Computed values

Cd4Zn2SeS3Te2 (C2, #5) | HSE06 | volume: 27.0 Å^3/atom
Y2SiGeO7 (P2_1/m, #11) | r²SCAN+D3(BJ)-ATM | volume: 13.1 Å^3/atom
Ca2LaSe3 (C2/m, #12) | PBEsol | volume: 25.9 Å^3/atom
SiO2 (Cc, #9), +1.6% biaxial strain in the (010) plane | BKS (force field) (remark: doubtful: it relaxed to a cell whose proportions differ from the given one's by over 8%) | volume: 15.1 Å^3/atom [measured: unstrained SiO2 (Cc): volume = 14.74 Å³/atom (diffraction)]
rock-salt CaO, +1% biaxial strain in the (110) plane | r²SCAN | volume: 14.1 Å^3/atom [measured: unstrained CaO (Fm-3m): volume = 13.95 Å³/atom (298 K, diffraction)]
InGa3As2Sb2 (Amm2), at 4 GPa | PET-OMAD-S (machine-learned potential) | volume: 25.3 Å^3/atom
RbCdF2Cl (P4mm) | r²SCAN | volume: 22.7 Å^3/atom
Mg2CuSn (P4/mmm, #123) | LDA | volume: 18.3 Å^3/atom
LaIr2 (Fd-3m) | r²SCAN | volume: 19.1 Å^3/atom [measured: volume = 18.92 Å³/atom (diffraction)]
Zr3SeS5 (R3, #146), -1% biaxial strain in the (0001) plane | rVV10 | volume: 23.3 Å^3/atom
Rb2PdAsP (P21/m), -1.2% biaxial strain in the (001) plane | PET-MAD-S 1.6 (machine-learned potential) | volume: 29.5 Å^3/atom
Hg4S3Te (Pmn2_1, #31) | r²SCAN+D4 | volume: 27.8 Å^3/atom